Simulation summary

compound & space group & system & functional & remark & calculated smallest direct gap [eV] & measured \\
\hline
CaSO4 & #216 & (110) face, 9.0 Å film & HSE06@PBE & - & 5.797 & - \\
Cd2SeTe & P3m1 & (11-20) surface, 9.1 Å film & hybrid DFT (HSE06) & - & 2.233 & - \\
HfSiO4 & #65 & (010) face, 13.0 Å film & revTPSS & - & 1.603 & - \\
CdMgSSe & R3m & (11-20) surface, 6.3 Å film & DFT (PBE) & - & 2.175 & - \\
cubic diamond (C) & - & - & PBE+D4 & - & 5.598 & smallest direct gap = 7.3 eV (diamond) \\
YZnAsO & #129 & (100) face, 5.9 Å film & DFT-LDA & - & 0.269 & bulk YZnAsO (P4/nmm): band gap = 1.9 eV (optical) \\
PbBrI & R3m & sheet, 2 layers & vdW-DF-cx & - & 2.586 & - \\
MgZnO2 & P3m1 & (11-20) surface, 9.8 Å film & hybrid DFT (HSE06) & - & 3.770 & MgZnO2 (alloy, P63mc): band gap = 4.5 eV (film) \\
Y2GeI2 & #166 & - & r2SCAN+rVV10 & - & 0.780 & - \\
Ag2HgSiTe4 & #121 & (100) face, 15.7 Å film & HSEsol & - & 1.216 & - \\
ScGaO3 & #12 & - & DFT-LDA & - & 3.131 & - \\
K4PtNiH4 & P4/mmm & (110) surface, 11.4 Å film & HSEsol & doubtful: the step to a band edge, which was taken from another method's bands, may not hold here & 1.223 & - \\
Pt4SSe7 & Pm & sheet, 1 layer & DFT (PBEsol) & - & 1.531 & - \\
TlIn2P3 & #156 & (11-20) face, 8.4 Å film & DFT (PBE) & - & 1.081 & - \\
wurtzite GaP & #186 & - & revPBE & - & 1.409 & GaP (P63mc): band gap = 2.19 eV (nanostructure, film, 10 K, photoluminescence excitation) \\
GaAl4Sb5 & Imm2 & (100) surface, 6.5 Å film & DFT (r2SCAN) & doubtful: the gap is so narrow that the bands may be crossed or inverted & 0.373 & Al0.8Ga0.2Sb (alloy, F-43m): band gap = 1.49 eV (300 K, cast ingot, p-type 8.6e17 to 2.8e18 cm-3, optical) \\